Calculated properties

When rhombohedral Ga₄Al₃N₃Sb₄ in #160 is calculated with LDA, the average DOS within approximately ±0.4 eV of the Fermi level is 0.262 states/eV per atom.

When PbGe2F6 in C2/m is calculated with SevenNet-l3i5 (machine-learned potential) (remark: doubtful: it relaxed to a cell whose proportions differ from the given one's by over 8%), the V/N is 18.2 Å³ per atom.

When tetragonal lead tin oxide PbSnO₃ in #140 (-0.75% biaxial strain in the (001) plane) is calculated with HSE06, the theoretical bandgap energy is 3.05 eV. As measured, unstrained PbSnO3 (Fd-3m) has a band gap of 2.8 eV (powder, UV-vis diffuse reflectance).

We ran HSE12 on monoclinic ordered AlGeTe₀.₇₅S₀.₂₅ in #6 (on the lattice of Ga4Ge4Te3S) and found that its theoretical bandgap energy is 1.45 eV.

When tetragonal K₃Na₂AuO₂Te in #115 (+2% biaxial strain in the (001) plane, other dimensions held) is calculated with GGA-PBEsol, the directionally averaged hole effective mass (harmonic mean) is 1.470 m₀, the ΔE vs. the undeformed cell is 3.442 meV per atom and the average in-plane normal stress (+ tensile, − compressive) is 1.081 GPa.

We ran r²SCAN on orthorhombic perovskite SrMoO₃ in #74 (+4.5% shear strain between [100] and [001]) and found that its ΔE vs. the undeformed cell is 8.166 meV per atom and its shear stress σs is 4.577 GPa.

When orthorhombic Rb₂MgIBr₃ in #71 (at 4.5 GPa) is calculated with HLE17, the theoretical direct band gap is 4.906 eV.

We ran r²SCAN+D3(BJ) on GaSCl in Amm2 (+1.5% biaxial strain in the (001) plane, other dimensions held) and found that its average electron effective mass is 0.32 m₀.

We ran HSE12s on monoclinic magnesium vanadium oxide MgV₅O₁₂ in #5 (+1% uniaxial strain along [100]) and found that its maximum site-projected spin moment is 2.314 Bohr magnetons, its ΔE vs. the undeformed cell is 0.334 meV per atom and its uniaxial tensile stress (negative in compression) is 0.852 GPa.

We ran PBEsol+D3(BJ) on monoclinic tin fluoride SnF₄ in #15 and found that its average electron effective mass is 0.42 m₀.

We ran r²SCAN on Mg2AgAu3Hg10 in Cm (on the lattice of Mg2AgAu3Zn10) (remark: doubtful) and found that its average DOS within approximately ±0.4 eV of the Fermi level is 0.227 states/eV per atom.

When monoclinic yttrium copper sulfide YCuS₂ in #12 (on the lattice of YCuSe2) is calculated with GGA-PBEsol, the B0 is 39 GPa.

When monoclinic PdNi₂AsTe in #11 is calculated with PBEsol+DMFT, the max. long-lived d moment (PM state) is 0.098 Bohr magnetons, the max. instantaneous d moment is 0.994 Bohr magnetons and the quasiparticle mass enhancement is 1.282.

We ran r²SCAN on hexagonal tungsten iron silicide W₂Fe₃Si in #194 (spins parallel) (remark: doubtful) and found that its V/N is 12.7 Å³ per atom.

When CoSnBiSb in Pm is calculated with r²SCAN, the average DOS within approximately ±0.2 eV of the Fermi level is 0.444 states/eV per atom, the electron spin polarization in an energy window around EF is -20.56 % and the maximum site-projected spin moment is 1.675 Bohr magnetons.

When monoclinic yttrium scandium oxide YScO₄ in #8 (+1% biaxial strain in the (001) plane) is calculated with rSCAN, the directionally averaged hole effective mass (harmonic mean) is 1.854 m₀.